According to DFT-r2SCAN, Ge_P in AlAs2Ga3P2 (space group Cmm2) (1 in 8) has a lattice parameter along the a axis of 7.896 Å, a unit cell dimension b of 7.889 Å, a c-axis length of 5.575 Å, an average of the 4 shortest interatomic distances from the doping site of 2.424 Å and a relative change in volume per atom of 0.860 %.
At the DFT-r2SCAN level, GaInIr2 (space group P4/mmm) shows a lattice parameter along the a axis of 2.989 Å and a c-axis length of 6.853 Å.
At the DFT-r2SCAN level, Ti_Ni in Ba3NiO4 (space group R-3c) (1 in 4) shows a lattice parameter along the a axis of 7.867 Å, a c-axis length of 16.72 Å, an average of the 3 shortest interatomic distances from the doping site of 1.797 Å and a relative change in volume per atom of 1.333 %.
According to DFT-r2SCAN, Y2Ir3CoGa4 (space group P-4m2) has a lattice parameter along the a axis of 4.150 Å and a c-axis length of 10.15 Å.
According to DFT-r2SCAN, Mo_Ti in MnTaTi2 (space group P4/mmm) (1 in 16) has a lattice parameter along the a axis of 2.991 Å, a c-axis length of 6.836 Å, an average of the 13 shortest interatomic distances from the doping site of 2.814 Å and a relative change in volume per atom of -0.278 %.
At the DFT-r2SCAN level, CrFe5Ni6 (space group C2/m) shows a lattice parameter along the a axis of 12.33 Å, a unit cell dimension b of 5.034 Å and a c-axis length of 4.365 Å.
According to DFT-r2SCAN, Sn_Si (8-fold site) in Si5Sr3 (space group P31m) (1 in 15) has a lattice parameter along the a axis of 7.230 Å, a c-axis length of 4.576 Å, an average of the 2 shortest interatomic distances from the doping site of 2.629 Å and a relative change in volume per atom of 2.079 %.
At the DFT-r2SCAN level, NaPoSe2 (space group I41/amd) shows a lattice parameter along the a axis of 6.035 Å, a c-axis length of 11.90 Å, a D_calc of 5.973 g/cm³, a mean nearest-neighbour distance of 2.903 Å and a minimum nearest-neighbour distance of 2.864 Å.
According to DFT-r2SCAN, AgAlSnTe4 (space group I-4) has a lattice parameter along the a axis of 6.329 Å and a c-axis length of 11.88 Å.
At the DFT-r2SCAN level, Ca2Ni2Zn (space group Immm) shows a lattice parameter along the a axis of 4.120 Å, a unit cell dimension b of 5.245 Å, a c-axis length of 8.752 Å, a D_calc of 4.617 g/cm³, a mean nearest-neighbour distance of 2.666 Å and a minimum nearest-neighbour distance of 2.463 Å.
According to DFT-PBEsol, As5Ga6P (space group P-4m2) has a lattice parameter along the a axis of 3.978 Å and a c-axis length of 16.85 Å.
At the DFT-HSE06 level, CdHgSSe (space group Pmn21) shows a lattice parameter along the a axis of 4.269 Å, a unit cell dimension b of 7.383 Å and a c-axis length of 6.962 Å.
At the DFT-r2SCAN level, P_Sb in SbSrY (space group I4/mmm) (25% P) shows a lattice parameter along the a axis of 4.763 Å, a c-axis length of 17.02 Å, an average of the 9 shortest interatomic distances from the doping site of 3.284 Å and a relative change in volume per atom of -4.205 %.
At the DFT-r2SCAN level, Ga_Au in AuRuTa (space group I4mm) (1 in 9) shows a lattice parameter along the a axis of 3.320 Å, a c-axis length of 8.826 Å, an average of the 10 shortest interatomic distances from the doping site of 2.760 Å and a relative change in volume per atom of -0.726 %.
At the DFT-r2SCAN level, As_Fe in tetragonal BFe2 (1 in 16) shows a lattice parameter along the a axis of 5.132 Å, a c-axis length of 4.218 Å, an average of the 15 shortest interatomic distances from the doping site of 2.556 Å and a relative change in volume per atom of 1.224 %.
According to DFT-HSE06, Br_Cl in Cl4K2O2Os (space group I4/mmm) (1 in 16) has a lattice parameter along the a axis of 7.155 Å, a c-axis length of 8.896 Å, an average distance from the impurity site to its closest neighbour of 2.511 Å and a relative change in volume per atom of 1.260 %.
According to DFT-r2SCAN, Hf_La (next to 3 Pt) in IrLa8Pt5 (space group I-4) (6.25% Hf) has a lattice parameter along the a axis of 9.035 Å, a c-axis length of 9.276 Å, an average of the 3 shortest interatomic distances from the doping site of 2.771 Å and a relative change in volume per atom of -0.872 %.
According to DFT-r2SCAN, WPO5 (space group C2/c) has a lattice parameter along the a axis of 7.112 Å, a unit cell dimension b of 7.858 Å and a c-axis length of 7.271 Å.
According to DFT-r2SCAN, Al2CaPd4Y (space group P-6m2) has a lattice parameter along the a axis of 4.329 Å and a c-axis length of 9.410 Å.
Experimentally, Cu4Nb5Si4 (I4/m) has a = 10.191, c = 3.6 Å (diffraction). At the DFT-r2SCAN level, Cu4Nb5Si4 (space group I4/m) shows a lattice parameter along the a axis of 10.18 Å and a c-axis length of 3.593 Å.
According to DFT-r2SCAN, Ca substituting for Ba in BaZn5 (space group Cmcm) (1 in 4) has a lattice parameter along the a axis of 10.62 Å, a unit cell dimension b of 8.320 Å, a c-axis length of 5.231 Å, an average of the 21 shortest interatomic distances from the doping site of 3.552 Å and a relative change in volume per atom of -1.929 %.
According to DFT-r2SCAN, Se substituting for As in BaAg4As2 (space group P42/mnm) (1 in 8) has a lattice parameter along the a axis of 8.325 Å, a c-axis length of 4.383 Å, an average of the 6 shortest interatomic distances from the doping site of 2.889 Å and a relative change in volume per atom of 0.736 %.
According to rVV10, Bi_Hf in HfSe3Sn (space group P-1) (1 in 6) has a lattice parameter along the a axis of 3.971 Å, a unit cell dimension b of 7.385 Å, a c-axis length of 9.595 Å, an average of the 6 shortest interatomic distances from the doping site of 2.982 Å and a relative change in volume per atom of 1.153 %.
According to DFT-r2SCAN, GaMg4Pb (space group P4/mmm) has a lattice parameter along the a axis of 4.663 Å, a c-axis length of 6.725 Å, a D_calc of 4.249 g/cm³, a mean nearest-neighbour distance of 2.831 Å and an average distance from Pb to its 8 nearest neighbors of 2.943 Å.
According to DFT-r2SCAN, Co_Au in AgAuCaPd (space group I-4m2) (1 in 8) has a lattice parameter along the a axis of 4.221 Å, a c-axis length of 8.360 Å, an average of the 12 shortest interatomic distances from the doping site of 2.933 Å and a relative change in volume per atom of -0.449 %.
At the DFT-r2SCAN level, As3Ca2Cu4Ge (space group P-4m2) shows a lattice parameter along the a axis of 4.100 Å, a c-axis length of 10.36 Å, a D_calc of 6.023 g/cm³, a mean nearest-neighbour distance of 2.562 Å and an average distance from Ge to its 4 nearest neighbors of 2.488 Å.
According to DFT-r2SCAN, BaCuSi (space group P213) has a lattice parameter along the a axis of 6.617 Å.
According to DFT-r2SCAN, GaMgSc (space group P31m) has a lattice parameter along the a axis of 6.992 Å and a c-axis length of 4.227 Å.
According to r2SCAN+D3(BJ), P substituting for Se in WMoS3Se (space group P-3m1) (1 in 6) has a lattice parameter along the a axis of 3.202 Å, a c-axis length of 24.77 Å, an average of the 3 shortest interatomic distances from the doping site of 2.409 Å and a relative change in volume per atom of -1.126 %.
At the DFT-r2SCAN level, ZrGa2Al (space group I-4m2) shows a lattice parameter along the a axis of 3.888 Å, a c-axis length of 9.139 Å, a D_calc of 6.196 g/cm³, a mean nearest-neighbour distance of 2.749 Å and a minimum nearest-neighbour distance of 2.749 Å.
At the r2SCAN+D3(BJ) level, Ge substituting for Sb in tetradymite-type Sb2SeTe2 (space group R-3m) (1 in 14) shows a lattice parameter along the a axis of 4.169 Å, a c-axis length of 30.60 Å, an average of the 6 shortest interatomic distances from the doping site of 2.971 Å and a relative change in volume per atom of -1.216 %.
According to DFT-r2SCAN, Fe3LaTa2 (space group P4/mmm) has a lattice parameter along the a axis of 3.056 Å, a c-axis length of 10.31 Å, a D_calc of 11.53 g/cm³, a mean nearest-neighbour distance of 2.623 Å and a minimum nearest-neighbour distance of 2.502 Å.